Simulation summary

Sr2La3Nb3O14 (space group C2, no. 5); DFT (r2SCAN); mean atomic volume 14.7 Å³ per atom
Cu3Cd6In3Sn2S14 (space group P1); r2SCAN+rVV10; mean atomic volume 23.5 Å³ per atom
CuSi2BAs4 (space group I-42m, no. 121); DFT (r2SCAN); computed energy gap 0.61 eV
2H-tin(IV) sulfide; r2SCAN+rVV10; mean atomic volume 23.1 Å³ per atom
C14H3F4 (space group P-6, no. 174), compare: mixture; RPBE; volume calculated with the RPBE functional 11.32 Å³ per atom; RPBE formation energy -0.488 eV per atom
Li2PtSb (space group F-43m), (110) surface; DFT (r2SCAN); work function 4.10 eV
V3N (space group R-3c, no. 167); DFT (r2SCAN); formation energy per atom -0.76 eV per atom
Na3AgCu4O8 (space group C2/m), temperature: 300; r2SCAN+U; lattice thermal conductivity along the most conductive direction at room temperature (BTE, r2SCAN+U) 23.95 W m-1 K-1; r2SCAN+U BTE mean phonon thermal conductivity at room temperature neglecting phonon-isotope scattering 9.72 W m-1 K-1; 4-phonon to total scattering rate ratio τ_4ph⁻¹/τ_tot⁻¹ for heat-carrying modes (phonon BTE, r2SCAN+U, 300 K) 13.4 %; MFP above which phonons contribute half of κ_L at room temperature from the Boltzmann transport equation with r²SCAN+U 12.3 nm; BTE-calculated LTC along the a axis at room temperature using r2SCAN+U 2.58 W m-1 K-1; lattice contribution to the thermal conductivity along b at room temperature (Peierls–Boltzmann equation, r2SCAN with a Hubbard U correction) 23.95 W m-1 K-1
SrThAs2 (space group Fd-3m, no. 227); r2SCAN+rVV10; mean atomic volume 29.3 Å³ per atom
half-Heusler MgCuSn; DFT-PBEsol; ρ 5.89 g cm⁻³; E_hull (compound itself excluded from the hull) -38 meV/atom; DOS at the Fermi level 0.33 per eV per atom
Ti4Sb2O (space group I4/mmm, no. 139); DFT (r2SCAN); net magnetic moment μ 0.00 μB/atom
Na4Ca(CN2)3 (space group Im-3m, no. 229); hybrid DFT (HSE06); computed E_g (direct) 4.59 eV
copper aluminum sulfide (space group Pmc2_1, no. 26); DFT (r2SCAN); mean atomic volume 18.4 Å³ per atom [measured: CuAlS2 (I-42d): volume 18.38 Å³/atom (diffraction)]
BaHg2Te3(10-12) slab (space group P-62m, no. 189); r2SCAN+rVV10; E_surf 0.28 J/m²
BaLu2MnO5(100) slab (space group Pnma, no. 62); r2SCAN+U; E_surf 1.14 J/m²
ZnGa4ON4 (space group P3m1); HSE06 with spin-orbit coupling where it matters, at 300 K; conduction-band DOS effective mass from HSE06 0.30 m_e
stibiotantalite (TaSbO4); hybrid DFT (HSE06); computed E_g (direct) 4.18 eV; ρ 7.43 g cm⁻³ [measured: band gap 3.7 eV (powder, diffuse reflectance), density 7.583 g/cm³ (stibiotantalite, synthetic, calculated from X-ray cell)]
CoNi4Zn2Si8 (space group R-3m); DFT-PBEsol; shear elastic modulus 51 GPa; Young modulus 139 GPa
PrReOsSi2 (space group I-4m2, no. 119); r2SCAN, with independent particles; k_film(193 nm) 2.18; real part of the film's complex refractive index at 193 nm 2.40; layer thickness d (OD = 3, λ = 193 nm) 47 nm
HfSnO4 (space group P2/c, no. 13); hybrid DFT (HSE06); computed energy gap 5.20 eV
Mo2SiTeSe5 (space group P2, no. 3); r2SCAN+rVV10 with independent particles and HSE06's gap, where absorption reaches 1 per μm; absorption onset (α = 1 μm⁻¹) 1.79 eV
strontium hafnium oxide (space group P4mm, no. 99); PBE0; mean atomic volume 14.0 Å³ per atom
rutile hafnium dioxide; hybrid DFT (HSE06); computed E_g (direct) 5.63 eV [measured: HfO2 (monoclinic, P21/c): smallest direct gap 5.61 eV (powder, 300 K, diffuse reflectance)]
TlBa2F7 (space group P2_1/c, no. 14); r2SCAN+rVV10; mean atomic volume 16.1 Å³ per atom
ScInMoO6 (space group Pnc2, no. 30); DFT (r2SCAN); net magnetic moment μ 0.00 μB/atom
AgHgCdInS4 (space group I-4, no. 82); r2SCAN+rVV10; computed E_g (direct) 0.63 eV
SnWMo2O8 (space group P-1); hybrid DFT (HSE06); computed energy gap 0.26 eV
Ge2Si5As (space group P-3m1); hybrid DFT (HSE06); computed E_g (direct) 1.00 eV
Zr2CoGa8 (space group P4/mmm); DFT (r2SCAN); shear elastic modulus 52 GPa; Young modulus 136 GPa
SnSbSeSF (space group C2/m, no. 12); HSE06+D3; net magnetic moment μ 0.00 μB/atom
Ca3Cr2Si3O12 (space group Ia-3d, no. 230); r2SCAN+U; net magnetic moment μ 0.00 μB/atom
Li4Tl3Pb (space group I4/mmm, no. 139); DFT (r2SCAN); net magnetic moment μ 0.00 μB/atom